Simulation summary

According to DFT (r2SCAN), FeCo4Al5 in #123 has a calculated band gap of 0.00 eV.
According to DFT (r2SCAN), TlP in #12 has a calculated band gap of 0.00 eV.
According to TASK, SrTiN2 in P4/nmm has a calculated band gap of 1.51 eV. Experiment gives SrTiN2 (P4/nmm) a band gap of 1.63 eV (polycrystal, optical absorption edge).
At the DD-r2SCANH with spin-orbit coupling level, SnWO4 in Pnna shows a calculated band gap of 2.43 eV. When it is measured, the band gap is 1.7 eV (α, approximate).
At the hybrid DFT (HSE06) level, β-NaGaO2 shows a calculated band gap of 4.65 eV.
At the DFT (r2SCAN) level, CuSbS in #31 shows a calculated band gap of 0.00 eV.
According to DFT (r2SCAN), D024 ZrPt3 in P63/mmc has a calculated band gap of 0.00 eV.
At the hybrid DFT (HSE06) level, SrPrVO4 in #107 (remark: 4f levels left out) shows a calculated band gap of 1.91 eV.
According to hybrid DFT (HSE06), Ra2PrInTe5 in Cmc21 (remark: 4f levels left out) has a calculated band gap of 1.27 eV.
According to DFT (r2SCAN), MgMn2As2 in #164 has a calculated band gap of 1.05 eV.
According to DFT (r2SCAN), CaLaPt2P2 in P-3m1 has a calculated band gap of 0.00 eV.
According to DD-r2SCANH with spin-orbit coupling, AlGeTe in #166 has a calculated band gap of 1.35 eV.
At the hybrid DFT (HSE06) level, zircon-type HfSiO4 shows a calculated band gap of 7.27 eV. Experimentally, HfSiO4 (amorphous) has a band gap of 6.0 eV.
According to hybrid DFT (HSE06), AgIn5S8 in #166 has a calculated band gap of 0.45 eV. When AgIn5S8 (alloy, Fd-3m) is measured, the band gap is 1.9 eV (20 K, optical absorption edge).
According to PBE0, BaSrHfZrO6 in #216 has a calculated band gap of 5.77 eV.
According to r2SCAN+U, NiCoV4O12 in #1 has a calculated band gap of 2.01 eV.